| Formula | Space group | Case | Theory | Bulk elastic modulus [GPa] | experiment |
|---|---|---|---|---|---|
| LiNi12O13 | R-3 | - | r2SCAN | 208 | - |
| MnCoGe2 | P21 | - | r2SCAN | 116 | - |
| CdRh2S4 | Fd-3m | - | r2SCAN | 110 | - |
| cubic NbB12 | Fm-3m | - | r2SCAN | 243 | - |
| hexagonal BaLaY3Si3O13 | P6_3 | - | r2SCAN | 132 | - |
| cubic Ca4Mg13Al12 | I-43m | - | r2SCAN | 50 | - |
| orthorhombic NiSc4N4H | Immm | - | r2SCAN | 203 | - |
| AgCd3 | Pm-3m | - | r2SCAN | 68 | - |
| cubic copper monotelluride | Fm-3m | - | r2SCAN+rVV10 | 84 | - |
| monoclinic tribarium tungstate | P2_1/c | - | r2SCAN+U | 93 | - |
| trigonal CaMgZn4Al4Ge4 | P3m1 | - | r2SCAN | 65 | - |
| orthorhombic TiTa4B10 | Cmmm | - | r2SCAN | 307 | - |
| tetragonal Cs2SnGe | I-4c2 | - | r2SCAN | 13 | - |
| cubic Cu(CO)(PF6) | P2_13 | - | r2SCAN+U+rVV10 | 17 | - |
| trigonal Mg2TeSe | P3m1 | - | r2SCAN+rVV10 | 43 | - |
| orthorhombic MgSc2S3 | Immm | - | r2SCAN+rVV10 | 99 | - |
| tetragonal aluminum antimonate | I4_1md | - | r2SCAN | 222 | - |
| tetragonal Hf2Rh5PtB | P4/mmm | - | r2SCAN | 246 | - |
| cubic KMoO3 | Pm-3m | - | r2SCAN+rVV10 | 214 | - |
| monoclinic IrPtP3S | P2_1 | - | r2SCAN | 196 | - |
| tetragonal SrRhAl4Si2 | P4/mmm | - | r2SCAN | 95 | - |
| orthorhombic ScTi2VN2 | Amm2 | - | r2SCAN | 192 | - |
| trigonal Ag3Cd2In | P-3m1 | - | r2SCAN | 84 | - |
| K2Sn2S3 | I213 | - | r2SCAN+rVV10 | 14 | - |
| hexagonal Zr6CoSn2 | P-62m | - | r2SCAN | 115 | - |
| fluorite-type platinum dialuminide | - | - | r2SCAN | 143 | - |
| monoclinic BaGa4O7 | C2/c | - | r2SCAN | 96 | - |
| tetragonal strontium tungstate | I4_1/amd | - | r2SCAN | 68 | SrWO4 (scheelite, I41/a): bulk modulus 63 GPa (powder, ADXRD in diamond-anvil cell) |
| triclinic Ag3AuGa4Te8 | P1 | - | r2SCAN+rVV10 | 51 | - |
| monoclinic Hf3V4O16 | C2 | spin-unpolarized | r2SCAN+U | 158 | - |
| orthorhombic Sc3PtAu2Si2Sb | Imm2 | - | r2SCAN | 116 | - |
| Cu2PdO3 | Cccm | - | r2SCAN+U | 170 | - |